Crystal & Symmetry & Case & Functional & Remark & Result & observed \\
\hline
monoclinic ZrO$_2$ & - & - & LDA & - & minimum nearest-neighbour distance for Zr 2.046 angstrom & - \\
orthorhombic CaTiO$_3$ & - & (001)-plane biaxial strain: +1% & r²SCAN & - & E$_{strained}$ − E$_{unstrained}$ 2.272 meV per atom; ⟨σ$_∥$⟩ (tension positive) 3.447 GPa & - \\
rhombohedral PbMgS$_2$ & R$\bar{3}$m & - & AM05 & - & calculated lowest direct band-gap energy E$_{dir}$ 1.361 eV & - \\
trigonal ordered Cd$_{0.25}$Mg$_{0.75}$O & P3m1 & shear strain of +5.4% between the [0001] and [11$\bar{2}$0] directions & MACE-MPA-0 (machine-learned potential) & - & E$_{strained}$ − E$_{unstrained}$ 3.889 meV per atom; shear stress τ 1.752 GPa & - \\
hexagonal WN & P6$_3$mc & - & PBEsol & - & V/N 11.6 A^3/atom & WN (P-6m2): volume 10.23 Å³/atom (diffraction) \\
orthorhombic CoPtSi$_2$ & Pmn2$_1$ & - & r²SCAN & doubtful: it includes the strain energy of another functional's geometry & formation energy from the elements -0.56 eV atom⁻¹ & - \\
WPtS4 & - & sheet & HSE06 & - & calculated E$_g$ 0.00 eV & - \\
rhombohedral K$_3$CO$_3$F & R$\bar{3}$c & (10$\bar{1}$0)-plane biaxial strain: -1% & HSE06@PBE & - & calculated lowest direct band-gap energy E$_{dir}$ 5.723 eV & - \\
rhombohedral GeSi$_6$C$_7$ & R3m & +1% [11$\bar{2}$0] uniaxial strain, lateral dimensions fixed & PBE & - & calculated E$_g$ 1.64 eV & - \\
hexagonal Ta$_2$NbP$_3$ & P$\bar{6}$2m & - & SevenNet-l3i5 (machine-learned potential) & - & polycrystalline shear modulus in the Voigt-Reuss-Hill approximation 122.3 GPa; VRH Young's modulus 304.5 GPa; ν$_{VRH}$ 0.245; longitudinal sound velocity v$_l$ (polycrystalline) 6.183 km/s; polycrystalline transverse sound velocity 3.593 km/s; Debye characteristic temperature from elastic data 471.0 K & - \\
rhombohedral NaPSSe & R3m & - & PBE & - & formation energy from the elements -0.37 eV atom⁻¹ & - \\
Li2BiNbS6 & R-3 & - & SevenNet-l3i5 (machine-learned potential) & - & min. optical phonon freq. at Γ (imag. as negative) -69.29 cm⁻¹ & - \\
Ni & - & - & r²SCAN & - & electronic density of states near the Fermi level (within about 0.2 eV) 1.257 states/eV per atom; average Fermi velocity 3.485 10⁵ m/s; spin polarisation of the electronic states near the Fermi level -77.18 %; maximum local spin moment 0.833 μB & ordered moment 0.62 μB (for Ni, neutron scattering) \\
orthorhombic Co$_2$Pt$_6$Zn$_4$Si$_3$ & Cmcm & - & PBE & - & V/N 15.0 A^3/atom & - \\
zinc-blende ZnS & F-43m & - & PBEsol & - & V/N 19.2 A^3/atom & volume 19.78 Å³/atom (diffraction) \\
CdHg5S6 & Pm & -2.25% biaxial strain in the (001) plane, other dimensions held & PBE & - & average nearest-neighbor distance 2.544 angstrom; shortest Hg–neighbor distance in the first coordination shell 2.548 angstrom; distance from Hg to its farthest first-shell neighbor 2.561 angstrom & - \\
ScInAlN3 & Cm & -1.2% biaxial strain in the (001) plane & vdW-DF-C09 & - & calculated E$_g$ 2.09 eV & - \\
SnGePCl & - & 2D sheet, ε$_{biax}$ = +2.25% in plane & PBE & - & calculated lowest direct band-gap energy E$_{dir}$ 1.310 eV & - \\
tetragonal YPbPS & P4/mmm & - & r²SCAN & doubtful: it includes the strain energy of another functional's geometry & formation energy from the elements -1.24 eV atom⁻¹ & - \\
orthorhombic ordered NaMnP$_{0.25}$As$_{0.75}$ & Pmm2 & ferromagnetic & PBEsol & - & formation energy from the elements -0.33 eV atom⁻¹ & - \\
trigonal AlBP$_2$ & P3m1 & - & LDA & - & formation energy from the elements -0.24 eV atom⁻¹ & - \\
orthorhombic Al$_2$B$_2$N$_3$As & Pmm2 & under 8 GPa & HSE06@PBE & - & calculated E$_g$ 0.91 eV & - \\
monoclinic ordered MoS$_{1.75}$Se$_{0.25}$ & Cm & (100)-plane biaxial strain: +0.8% & r2SCAN+D3(BJ) & - & a 25.39 angstrom; unit-cell parameter b 3.211 angstrom; lattice constant c 5.559 angstrom; crystal density 5.161 g/cm3; average nearest-neighbor distance 2.415 angstrom; shortest Se–neighbor distance in the first coordination shell 2.521 angstrom & - \\
tetragonal ordered Cd$_{0.5}$Zn$_{0.5}$O & P$\bar{4}$m2 & (100)-plane biaxial strain: +1% & r²SCAN & - & V/N 14.0 A^3/atom & - \\